When Na3WO3F3 [#146] (+2.4% uniaxial deformation along [0001]) is calculated with PBEsol, the static dielectric constant is 7. When RuNi2Cu [#187] (-1.5% uniaxial deformation along [1-100]) is calculated with PBEsol, the volume per atom is 11 Å^3/atom. When HfNb2N3 [#187] is calculated with PBEsol, the heat of formation is -1.5 eV per atom. We ran rev-vdW-DF2 on GaAlTeS [#156] (remark: without LO-TO splitting) and found that its highest Γ-point phonon frequency is 387 cm⁻¹. We ran r2SCAN on TaPtCu [#187] (remark: doubtful) and found that its electrical resistivity at 300 K is 23 μΩ cm. We ran PBEsol on Ba2MgCdZn2Se6 [#12] and found that its volume per atom is 25 Å^3/atom. We ran HSE06 on HfZrCSb [#186] and found that its computed energy band gap is 0.0 eV. We ran rev-vdW-DF2 on CaPdN [#123] and found that its electronic density of states near the Fermi level (within about 0.2 eV) is 0.531 states/eV per atom and its Fermi-surface average of v_F is 4.778 10⁵ m/s. When Y2Cu2Ga [#65] is calculated with r2SCAN, the lattice constant a is 4.129 Å, the cell parameter along the b axis is 13.47 Å, the length of lattice vector c is 3.570 Å, the D_calc is 6.266 g/cm3 and the nearest-neighbor distance averaged over all atoms is 2.690 Å. We ran r2SCAN on Ag2B [#194] and found that its D_calc is 8.794 g/cm3, its nearest-neighbor distance averaged over all atoms is 2.293 Å, its lattice constant a is 3.059 Å, its length of lattice vector c is 10.56 Å and its mean distance d_avg of the 3 nearest atoms from the Ag site is 2.293 Å. When K4InI4Br [#8] is calculated with HSE06, the computed energy band gap is 3.4 eV. When Sb3AlSe2S2Te2 [#8] is calculated with LDA, the computed energy band gap is 0.7 eV. We ran PBEsol on LaMoN3 [#26] (+1.6% uniaxial deformation along [010]) (remark: without LO-TO splitting) and found that its highest Γ-point phonon frequency is 903 cm⁻¹. We ran MACE-MPA-0 (machine-learned potential) on Ga2Al3Se8 [#12] (remark: without LO-TO splitting) and found that its highest Γ-point phonon frequency is 285 cm⁻¹. We ran HSE06 on WC-type niobium(III) nitride and found that its volume per atom is 11 Å^3/atom. Experimentally, it has a volume of 10.44 Å³/atom (diffraction). When Ru2GeO [R3m] is calculated with PBEsol, the volume per atom is 13 Å^3/atom.